DFT results

formula	symmetry	case	method	atomic volume [Å³ per atom]	experiment
ScCuTe2	P3m1	-1% strain applied along the [11-20] axis	PBE	26	-
Ca2SnO4	Pbam	-0.5% uniaxial strain along [001]	PBE	13	unstrained Ca2SnO4 (Pbam): volume = 13.02 Å³/atom (diffraction)
La2O2Te	I4/mmm	(001) in-plane biaxial strain of +1%	PET-OMat-S (machine-learned potential)	23	unstrained La2O2Te (I4/mmm): volume = 22.26 Å³/atom (diffraction)
TbAs	Fm-3m	-0.5% strain applied along the [110] axis	PBEsol	24	unstrained TbAs (Fm-3m): volume = 24.69 Å³/atom (diffraction)